First-principles data

Experimentally, Ge2SSe (alloy, Pnma) has an ionisation energy of 5.6 eV (XPS). Within LDA, a sheet of Ge2SSe [P21/m] (1 layer) is found to have an ionization energy of 4.89 eV.

Within GGA-PBE, a sheet of WO2Br2 [Pmma] (2 layers) is found to have an ionization energy of 6.75 eV.

Within RPBE+D3, a two-dimensional structure of BiSbSeTe₂ [R3m] (1-layer slab) is found to have an ionization energy of 5.06 eV.

As measured, SiO2 (amorphous) has an ionisation energy of 9.4 eV. a SiO₂(110) slab [I-4] (18.8 Å thick film) was studied in PBE0@PBE, where its ionization energy equals 9.91 eV.

A sheet of HfSSe [P2/m] (2 layers) was studied in PBE+D3(BJ), where its ionization energy equals 5.71 eV.

A two-dimensional structure of BiBr₃ was studied in GGA-PBE, where its ionization energy equals 7.29 eV.

Within GGA-PBE, the (11-20) surface of Li2HCl [R-3m] (15.0 Å film) is found to have an ionization energy of 5.69 eV.

A two-dimensional structure of MoSeTe was studied in HSE06@PBE (remark: doubtful), where its ionization energy equals 5.13 eV.